r2SCAN run on calcite-type AlBO3 [R-3c, rhombohedral], temperature: 300 finished: κL along the highest-κ direction at 300 K (r2SCAN, BTE) = 45.18 W m-1 K-1, average lattice thermal conductivity κL at 300 K without isotope scattering (Boltzmann transport equation, r2SCAN) = 44.93 W m-1 K-1, Γ_4ph/Γ_total of heat-carrying phonons at 300 K (r2SCAN, BTE) = 3.3 %, cutoff MFP giving half of the total lattice thermal conductivity at 300 K by the BTE with the r2SCAN meta-GGA = 36.5 nm, a-axis lattice thermal conductivity at 300 K (r2SCAN, phonon BTE) = 45.18 W m-1 K-1, lattice contribution to the thermal conductivity along b at 300 K (Boltzmann transport, r2SCAN meta-GGA) = 45.18 W m-1 K-1
r2SCAN run on YF3 [P-3c1] finished: κL along the highest-κ direction at 300 K (r2SCAN, BTE) = 2.03 W m-1 K-1
r2SCAN run on AlZnP2N5 [Cm, monoclinic], temperature: 300, grain: 20 finished: κL along the highest-κ direction at 300 K (r2SCAN, BTE) = 62.87 W m-1 K-1, average lattice thermal conductivity κL at 300 K without isotope scattering (Boltzmann transport equation, r2SCAN) = 46.09 W m-1 K-1, Γ_4ph/Γ_total of heat-carrying phonons at 300 K (r2SCAN, BTE) = 3.1 %, cutoff MFP giving half of the total lattice thermal conductivity at 300 K by the BTE with the r2SCAN meta-GGA = 185.0 nm, a-axis lattice thermal conductivity at 300 K (r2SCAN, phonon BTE) = 34.60 W m-1 K-1, lattice contribution to the thermal conductivity along b at 300 K (Boltzmann transport, r2SCAN meta-GGA) = 62.87 W m-1 K-1
r2SCAN run on tin iridium oxide Sn7Ir3O20 [Cmmm, orthorhombic], temperature: 300 (remark: without scattering by spins) finished: κL along the highest-κ direction at 300 K (r2SCAN, BTE) = 35.07 W m-1 K-1, average lattice thermal conductivity κL at 300 K without isotope scattering (Boltzmann transport equation, r2SCAN) = 30.68 W m-1 K-1, a-axis lattice thermal conductivity at 300 K (r2SCAN, phonon BTE) = 26.82 W m-1 K-1, lattice contribution to the thermal conductivity along b at 300 K (Boltzmann transport, r2SCAN meta-GGA) = 27.13 W m-1 K-1, c-axis lattice thermal conductivity at 300 K from the Boltzmann transport equation with r2SCAN = 35.07 W m-1 K-1
r²SCAN+rVV10 run on lead platinum selenide PbPtSe3 [Pnma, orthorhombic], temperature: 300 finished: κL along the highest-κ direction at 300 K (r2SCAN, BTE) = 4.72 W m-1 K-1, average lattice thermal conductivity κL at 300 K without isotope scattering (Boltzmann transport equation, r2SCAN) = 2.25 W m-1 K-1, Γ_4ph/Γ_total of heat-carrying phonons at 300 K (r2SCAN, BTE) = 12.8 %, cutoff MFP giving half of the total lattice thermal conductivity at 300 K by the BTE with the r2SCAN meta-GGA = 14.0 nm, a-axis lattice thermal conductivity at 300 K (r2SCAN, phonon BTE) = 1.10 W m-1 K-1, lattice contribution to the thermal conductivity along b at 300 K (Boltzmann transport, r2SCAN meta-GGA) = 4.72 W m-1 K-1
r2SCAN run on Ruddlesden-Popper ZrBa2O4 finished: κL along the highest-κ direction at 300 K (r2SCAN, BTE) = 3.95 W m-1 K-1
r²SCAN+rVV10 run on ordered Sn0.375Ge0.5Si0.125 [C2, monoclinic] finished: κL along the highest-κ direction at 300 K (r2SCAN, BTE) = 18.96 W m-1 K-1
r²SCAN+rVV10 run on Cs3AsTe4 [Pnma, orthorhombic], temperature: 300 finished: κL along the highest-κ direction at 300 K (r2SCAN, BTE) = 0.36 W m-1 K-1, average lattice thermal conductivity κL at 300 K without isotope scattering (Boltzmann transport equation, r2SCAN) = 0.28 W m-1 K-1, Γ_4ph/Γ_total of heat-carrying phonons at 300 K (r2SCAN, BTE) = 16.7 %, cutoff MFP giving half of the total lattice thermal conductivity at 300 K by the BTE with the r2SCAN meta-GGA = 6.3 nm, a-axis lattice thermal conductivity at 300 K (r2SCAN, phonon BTE) = 0.25 W m-1 K-1, lattice contribution to the thermal conductivity along b at 300 K (Boltzmann transport, r2SCAN meta-GGA) = 0.36 W m-1 K-1
r²SCAN+rVV10 run on VTaCu2Ag2Cs2Te8 [P2, monoclinic] finished: κL along the highest-κ direction at 300 K (r2SCAN, BTE) = 0.90 W m-1 K-1
r2SCAN run on GaBe4O4N [Imm2, orthorhombic], temperature: 300, grain: 20 finished: κL along the highest-κ direction at 300 K (r2SCAN, BTE) = 88.42 W m-1 K-1, average lattice thermal conductivity κL at 300 K without isotope scattering (Boltzmann transport equation, r2SCAN) = 60.79 W m-1 K-1, Γ_4ph/Γ_total of heat-carrying phonons at 300 K (r2SCAN, BTE) = 3.9 %, cutoff MFP giving half of the total lattice thermal conductivity at 300 K by the BTE with the r2SCAN meta-GGA = 46.4 nm, a-axis lattice thermal conductivity at 300 K (r2SCAN, phonon BTE) = 88.42 W m-1 K-1, lattice contribution to the thermal conductivity along b at 300 K (Boltzmann transport, r2SCAN meta-GGA) = 70.13 W m-1 K-1
r2SCAN run on rubidium platinum sulfide Rb4Pt3S5 [R-3, rhombohedral], temperature: 300 finished: κL along the highest-κ direction at 300 K (r2SCAN, BTE) = 0.58 W m-1 K-1, average lattice thermal conductivity κL at 300 K without isotope scattering (Boltzmann transport equation, r2SCAN) = 0.47 W m-1 K-1, Γ_4ph/Γ_total of heat-carrying phonons at 300 K (r2SCAN, BTE) = 9.7 %, cutoff MFP giving half of the total lattice thermal conductivity at 300 K by the BTE with the r2SCAN meta-GGA = 13.9 nm, a-axis lattice thermal conductivity at 300 K (r2SCAN, phonon BTE) = 0.58 W m-1 K-1, lattice contribution to the thermal conductivity along b at 300 K (Boltzmann transport, r2SCAN meta-GGA) = 0.58 W m-1 K-1
r²SCAN+rVV10 run on AuSi2P3 [Cc, monoclinic], temperature: 300 finished: κL along the highest-κ direction at 300 K (r2SCAN, BTE) = 7.78 W m-1 K-1, average lattice thermal conductivity κL at 300 K without isotope scattering (Boltzmann transport equation, r2SCAN) = 7.04 W m-1 K-1, Γ_4ph/Γ_total of heat-carrying phonons at 300 K (r2SCAN, BTE) = 10.9 %, cutoff MFP giving half of the total lattice thermal conductivity at 300 K by the BTE with the r2SCAN meta-GGA = 232.3 nm, a-axis lattice thermal conductivity at 300 K (r2SCAN, phonon BTE) = 7.43 W m-1 K-1, lattice contribution to the thermal conductivity along b at 300 K (Boltzmann transport, r2SCAN meta-GGA) = 6.13 W m-1 K-1
r2SCAN run on zircon-type HfSiO4, temperature: 300 finished: κL along the highest-κ direction at 300 K (r2SCAN, BTE) = 22.19 W m-1 K-1, average lattice thermal conductivity κL at 300 K without isotope scattering (Boltzmann transport equation, r2SCAN) = 20.42 W m-1 K-1, Γ_4ph/Γ_total of heat-carrying phonons at 300 K (r2SCAN, BTE) = 3.3 %, cutoff MFP giving half of the total lattice thermal conductivity at 300 K by the BTE with the r2SCAN meta-GGA = 88.2 nm, a-axis lattice thermal conductivity at 300 K (r2SCAN, phonon BTE) = 19.33 W m-1 K-1, lattice contribution to the thermal conductivity along b at 300 K (Boltzmann transport, r2SCAN meta-GGA) = 19.33 W m-1 K-1 [experiment: thermal conductivity = 13.3 W/(m K) (polycrystal, 97.6% dense, 303 K, laser flash and hot disk)]
r2SCAN run on Ga4Ge3O12 [C2/m, monoclinic], temperature: 300 finished: κL along the highest-κ direction at 300 K (r2SCAN, BTE) = 25.68 W m-1 K-1, average lattice thermal conductivity κL at 300 K without isotope scattering (Boltzmann transport equation, r2SCAN) = 16.37 W m-1 K-1, Γ_4ph/Γ_total of heat-carrying phonons at 300 K (r2SCAN, BTE) = 3.6 %, cutoff MFP giving half of the total lattice thermal conductivity at 300 K by the BTE with the r2SCAN meta-GGA = 62.7 nm, a-axis lattice thermal conductivity at 300 K (r2SCAN, phonon BTE) = 12.20 W m-1 K-1, lattice contribution to the thermal conductivity along b at 300 K (Boltzmann transport, r2SCAN meta-GGA) = 25.68 W m-1 K-1
r2SCAN run on magnesium scandium oxide MgSc2O4 [Fd-3m, cubic], temperature: 300, grain: 1000 finished: κL along the highest-κ direction at 300 K (r2SCAN, BTE) = 23.01 W m-1 K-1, average lattice thermal conductivity κL at 300 K without isotope scattering (Boltzmann transport equation, r2SCAN) = 23.29 W m-1 K-1, Γ_4ph/Γ_total of heat-carrying phonons at 300 K (r2SCAN, BTE) = 3.3 %, cutoff MFP giving half of the total lattice thermal conductivity at 300 K by the BTE with the r2SCAN meta-GGA = 114.3 nm, a-axis lattice thermal conductivity at 300 K (r2SCAN, phonon BTE) = 23.01 W m-1 K-1, lattice contribution to the thermal conductivity along b at 300 K (Boltzmann transport, r2SCAN meta-GGA) = 23.01 W m-1 K-1
r²SCAN+rVV10 run on Zn2AuInTe4 [Pc], temperature: 300 finished: κL along the highest-κ direction at 300 K (r2SCAN, BTE) = 0.95 W m-1 K-1, average lattice thermal conductivity κL at 300 K without isotope scattering (Boltzmann transport equation, r2SCAN) = 0.84 W m-1 K-1, Γ_4ph/Γ_total of heat-carrying phonons at 300 K (r2SCAN, BTE) = 29.8 %, cutoff MFP giving half of the total lattice thermal conductivity at 300 K by the BTE with the r2SCAN meta-GGA = 16.6 nm, a-axis lattice thermal conductivity at 300 K (r2SCAN, phonon BTE) = 0.95 W m-1 K-1, lattice contribution to the thermal conductivity along b at 300 K (Boltzmann transport, r2SCAN meta-GGA) = 0.74 W m-1 K-1
r2SCAN run on MoHfRbCsN4 [P213, cubic], temperature: 300 finished: κL along the highest-κ direction at 300 K (r2SCAN, BTE) = 0.83 W m-1 K-1, average lattice thermal conductivity κL at 300 K without isotope scattering (Boltzmann transport equation, r2SCAN) = 0.83 W m-1 K-1, Γ_4ph/Γ_total of heat-carrying phonons at 300 K (r2SCAN, BTE) = 30.4 %, cutoff MFP giving half of the total lattice thermal conductivity at 300 K by the BTE with the r2SCAN meta-GGA = 1.2 nm, a-axis lattice thermal conductivity at 300 K (r2SCAN, phonon BTE) = 0.83 W m-1 K-1, lattice contribution to the thermal conductivity along b at 300 K (Boltzmann transport, r2SCAN meta-GGA) = 0.83 W m-1 K-1
r2SCAN run on VF2 [Pbca], temperature: 300 (remark: without scattering by spins) finished: κL along the highest-κ direction at 300 K (r2SCAN, BTE) = 10.09 W m-1 K-1, average lattice thermal conductivity κL at 300 K without isotope scattering (Boltzmann transport equation, r2SCAN) = 8.88 W m-1 K-1, a-axis lattice thermal conductivity at 300 K (r2SCAN, phonon BTE) = 10.09 W m-1 K-1, lattice contribution to the thermal conductivity along b at 300 K (Boltzmann transport, r2SCAN meta-GGA) = 9.18 W m-1 K-1, c-axis lattice thermal conductivity at 300 K from the Boltzmann transport equation with r2SCAN = 7.35 W m-1 K-1
r2SCAN run on lithium magnesium sulfide Li2MgS2 [P-3m1, trigonal], temperature: 300, grain: 20 finished: κL along the highest-κ direction at 300 K (r2SCAN, BTE) = 6.40 W m-1 K-1, average lattice thermal conductivity κL at 300 K without isotope scattering (Boltzmann transport equation, r2SCAN) = 6.47 W m-1 K-1, Γ_4ph/Γ_total of heat-carrying phonons at 300 K (r2SCAN, BTE) = 12.8 %, cutoff MFP giving half of the total lattice thermal conductivity at 300 K by the BTE with the r2SCAN meta-GGA = 14.4 nm, a-axis lattice thermal conductivity at 300 K (r2SCAN, phonon BTE) = 6.26 W m-1 K-1, lattice contribution to the thermal conductivity along b at 300 K (Boltzmann transport, r2SCAN meta-GGA) = 6.26 W m-1 K-1
r2SCAN run on zirconium tin oxide ZrSn3O8 [Immm, orthorhombic], temperature: 300 finished: κL along the highest-κ direction at 300 K (r2SCAN, BTE) = 33.67 W m-1 K-1, average lattice thermal conductivity κL at 300 K without isotope scattering (Boltzmann transport equation, r2SCAN) = 29.24 W m-1 K-1, Γ_4ph/Γ_total of heat-carrying phonons at 300 K (r2SCAN, BTE) = 4.0 %, cutoff MFP giving half of the total lattice thermal conductivity at 300 K by the BTE with the r2SCAN meta-GGA = 66.7 nm, a-axis lattice thermal conductivity at 300 K (r2SCAN, phonon BTE) = 25.55 W m-1 K-1, lattice contribution to the thermal conductivity along b at 300 K (Boltzmann transport, r2SCAN meta-GGA) = 25.43 W m-1 K-1
r2SCAN run on Cu6Cd3Sb4S12 [R3], temperature: 300 finished: κL along the highest-κ direction at 300 K (r2SCAN, BTE) = 2.53 W m-1 K-1, average lattice thermal conductivity κL at 300 K without isotope scattering (Boltzmann transport equation, r2SCAN) = 2.54 W m-1 K-1, Γ_4ph/Γ_total of heat-carrying phonons at 300 K (r2SCAN, BTE) = 12.5 %, cutoff MFP giving half of the total lattice thermal conductivity at 300 K by the BTE with the r2SCAN meta-GGA = 99.0 nm, a-axis lattice thermal conductivity at 300 K (r2SCAN, phonon BTE) = 2.53 W m-1 K-1, lattice contribution to the thermal conductivity along b at 300 K (Boltzmann transport, r2SCAN meta-GGA) = 2.53 W m-1 K-1
r²SCAN+rVV10 run on rubidium tin telluride Rb2SnTe4 [Pnma, orthorhombic], temperature: 300 finished: κL along the highest-κ direction at 300 K (r2SCAN, BTE) = 0.38 W m-1 K-1, average lattice thermal conductivity κL at 300 K without isotope scattering (Boltzmann transport equation, r2SCAN) = 0.31 W m-1 K-1, Γ_4ph/Γ_total of heat-carrying phonons at 300 K (r2SCAN, BTE) = 14.7 %, cutoff MFP giving half of the total lattice thermal conductivity at 300 K by the BTE with the r2SCAN meta-GGA = 8.2 nm, a-axis lattice thermal conductivity at 300 K (r2SCAN, phonon BTE) = 0.24 W m-1 K-1, lattice contribution to the thermal conductivity along b at 300 K (Boltzmann transport, r2SCAN meta-GGA) = 0.38 W m-1 K-1
r2SCAN run on Y2ZrO5 [Cmcm], temperature: 300 finished: κL along the highest-κ direction at 300 K (r2SCAN, BTE) = 13.53 W m-1 K-1, average lattice thermal conductivity κL at 300 K without isotope scattering (Boltzmann transport equation, r2SCAN) = 11.33 W m-1 K-1, Γ_4ph/Γ_total of heat-carrying phonons at 300 K (r2SCAN, BTE) = 6.1 %, cutoff MFP giving half of the total lattice thermal conductivity at 300 K by the BTE with the r2SCAN meta-GGA = 57.5 nm, a-axis lattice thermal conductivity at 300 K (r2SCAN, phonon BTE) = 11.77 W m-1 K-1, lattice contribution to the thermal conductivity along b at 300 K (Boltzmann transport, r2SCAN meta-GGA) = 8.57 W m-1 K-1
r²SCAN+rVV10 run on zinc-blende InP [F-43m, cubic], temperature: 300 finished: κL along the highest-κ direction at 300 K (r2SCAN, BTE) = 70.42 W m-1 K-1, average lattice thermal conductivity κL at 300 K without isotope scattering (Boltzmann transport equation, r2SCAN) = 71.12 W m-1 K-1, Γ_4ph/Γ_total of heat-carrying phonons at 300 K (r2SCAN, BTE) = 34.0 %, cutoff MFP giving half of the total lattice thermal conductivity at 300 K by the BTE with the r2SCAN meta-GGA = 737.6 nm, a-axis lattice thermal conductivity at 300 K (r2SCAN, phonon BTE) = 70.42 W m-1 K-1, lattice contribution to the thermal conductivity along b at 300 K (Boltzmann transport, r2SCAN meta-GGA) = 70.42 W m-1 K-1 [experiment: thermal conductivity = 0.68 W/(cm K) (300 K, n-type)]
r2SCAN run on TlAgZn2As2S6 [I222], temperature: 300 finished: κL along the highest-κ direction at 300 K (r2SCAN, BTE) = 0.54 W m-1 K-1, average lattice thermal conductivity κL at 300 K without isotope scattering (Boltzmann transport equation, r2SCAN) = 0.49 W m-1 K-1, Γ_4ph/Γ_total of heat-carrying phonons at 300 K (r2SCAN, BTE) = 19.1 %, cutoff MFP giving half of the total lattice thermal conductivity at 300 K by the BTE with the r2SCAN meta-GGA = 3.0 nm, a-axis lattice thermal conductivity at 300 K (r2SCAN, phonon BTE) = 0.45 W m-1 K-1, lattice contribution to the thermal conductivity along b at 300 K (Boltzmann transport, r2SCAN meta-GGA) = 0.47 W m-1 K-1
r²SCAN+rVV10 run on alpha-GeTe, temperature: 300 finished: κL along the highest-κ direction at 300 K (r2SCAN, BTE) = 4.45 W m-1 K-1, average lattice thermal conductivity κL at 300 K without isotope scattering (Boltzmann transport equation, r2SCAN) = 3.98 W m-1 K-1, Γ_4ph/Γ_total of heat-carrying phonons at 300 K (r2SCAN, BTE) = 14.0 %, cutoff MFP giving half of the total lattice thermal conductivity at 300 K by the BTE with the r2SCAN meta-GGA = 13.4 nm, a-axis lattice thermal conductivity at 300 K (r2SCAN, phonon BTE) = 4.45 W m-1 K-1, lattice contribution to the thermal conductivity along b at 300 K (Boltzmann transport, r2SCAN meta-GGA) = 4.45 W m-1 K-1 [experiment: thermal conductivity = 8 W/(m K) (rhombohedral, 300 K, total, p-type with high carrier concentration)]
r2SCAN run on lutetium gold oxide LuAuO2 [R-3m, rhombohedral], temperature: 300 finished: κL along the highest-κ direction at 300 K (r2SCAN, BTE) = 7.88 W m-1 K-1, average lattice thermal conductivity κL at 300 K without isotope scattering (Boltzmann transport equation, r2SCAN) = 7.10 W m-1 K-1, Γ_4ph/Γ_total of heat-carrying phonons at 300 K (r2SCAN, BTE) = 24.1 %, cutoff MFP giving half of the total lattice thermal conductivity at 300 K by the BTE with the r2SCAN meta-GGA = 18.4 nm, a-axis lattice thermal conductivity at 300 K (r2SCAN, phonon BTE) = 7.88 W m-1 K-1, lattice contribution to the thermal conductivity along b at 300 K (Boltzmann transport, r2SCAN meta-GGA) = 7.88 W m-1 K-1
r2SCAN run on ordered BiTa1.5Nb1.5S6 [P321, trigonal], temperature: 300 (remark: without scattering by electrons) finished: κL along the highest-κ direction at 300 K (r2SCAN, BTE) = 9.18 W m-1 K-1, average lattice thermal conductivity κL at 300 K without isotope scattering (Boltzmann transport equation, r2SCAN) = 6.90 W m-1 K-1, a-axis lattice thermal conductivity at 300 K (r2SCAN, phonon BTE) = 9.18 W m-1 K-1, lattice contribution to the thermal conductivity along b at 300 K (Boltzmann transport, r2SCAN meta-GGA) = 9.18 W m-1 K-1, c-axis lattice thermal conductivity at 300 K from the Boltzmann transport equation with r2SCAN = 2.22 W m-1 K-1
r²SCAN+rVV10 run on Sr4Sb2Te [I-42d, tetragonal], temperature: 300 finished: κL along the highest-κ direction at 300 K (r2SCAN, BTE) = 1.66 W m-1 K-1, average lattice thermal conductivity κL at 300 K without isotope scattering (Boltzmann transport equation, r2SCAN) = 1.59 W m-1 K-1, Γ_4ph/Γ_total of heat-carrying phonons at 300 K (r2SCAN, BTE) = 10.5 %, cutoff MFP giving half of the total lattice thermal conductivity at 300 K by the BTE with the r2SCAN meta-GGA = 11.8 nm, a-axis lattice thermal conductivity at 300 K (r2SCAN, phonon BTE) = 1.54 W m-1 K-1, lattice contribution to the thermal conductivity along b at 300 K (Boltzmann transport, r2SCAN meta-GGA) = 1.54 W m-1 K-1
r2SCAN run on delafossite RhCuO2 [R-3m, rhombohedral], temperature: 300 finished: κL along the highest-κ direction at 300 K (r2SCAN, BTE) = 80.68 W m-1 K-1, average lattice thermal conductivity κL at 300 K without isotope scattering (Boltzmann transport equation, r2SCAN) = 81.82 W m-1 K-1, Γ_4ph/Γ_total of heat-carrying phonons at 300 K (r2SCAN, BTE) = 19.0 %, cutoff MFP giving half of the total lattice thermal conductivity at 300 K by the BTE with the r2SCAN meta-GGA = 108.1 nm, a-axis lattice thermal conductivity at 300 K (r2SCAN, phonon BTE) = 80.68 W m-1 K-1, lattice contribution to the thermal conductivity along b at 300 K (Boltzmann transport, r2SCAN meta-GGA) = 80.68 W m-1 K-1
r2SCAN run on rubidium molybdenum fluoride RbMoF4 [P21/c, monoclinic], temperature: 300 (remark: without scattering by spins) finished: κL along the highest-κ direction at 300 K (r2SCAN, BTE) = 0.69 W m-1 K-1, average lattice thermal conductivity κL at 300 K without isotope scattering (Boltzmann transport equation, r2SCAN) = 0.56 W m-1 K-1, a-axis lattice thermal conductivity at 300 K (r2SCAN, phonon BTE) = 0.41 W m-1 K-1, lattice contribution to the thermal conductivity along b at 300 K (Boltzmann transport, r2SCAN meta-GGA) = 0.60 W m-1 K-1, c-axis lattice thermal conductivity at 300 K from the Boltzmann transport equation with r2SCAN = 0.64 W m-1 K-1
r2SCAN run on chalcopyrite MgSiP2 [I-42d, tetragonal], temperature: 300 finished: κL along the highest-κ direction at 300 K (r2SCAN, BTE) = 26.62 W m-1 K-1, average lattice thermal conductivity κL at 300 K without isotope scattering (Boltzmann transport equation, r2SCAN) = 27.05 W m-1 K-1, Γ_4ph/Γ_total of heat-carrying phonons at 300 K (r2SCAN, BTE) = 6.4 %, cutoff MFP giving half of the total lattice thermal conductivity at 300 K by the BTE with the r2SCAN meta-GGA = 202.8 nm, a-axis lattice thermal conductivity at 300 K (r2SCAN, phonon BTE) = 26.62 W m-1 K-1, lattice contribution to the thermal conductivity along b at 300 K (Boltzmann transport, r2SCAN meta-GGA) = 26.62 W m-1 K-1